Calculated properties

We ran DFT (PBEsol) on Al2GaNiAu2Ti3 in Amm2 (in the unit cell of Ti3Rh2NiGaAl2) and found that its density of states within about 0.2 eV of the Fermi level is 0.738 states/eV per atom.

We ran hybrid DFT (HSE06) on In2Zn2MgO6 in R3m ((11-20) biaxial strain, ε = +1%) and found that its calculated smallest direct gap is 2.639 eV.

We ran hybrid DFT (HSE06) on Au3RbSe2 in P-3m1 and found that its volume is 32.0 Å³ per atom. In experiments on it, the volume is 28.17 Å³/atom (diffraction).

When Co10SiGe in C2/m is calculated with PBEsol+SOC (remark: doubtful: it includes the strain energy of another functional's geometry), the energy of mixing from Co5Ge and Co5Si in the Cmmm structure is 3.317 meV/atom.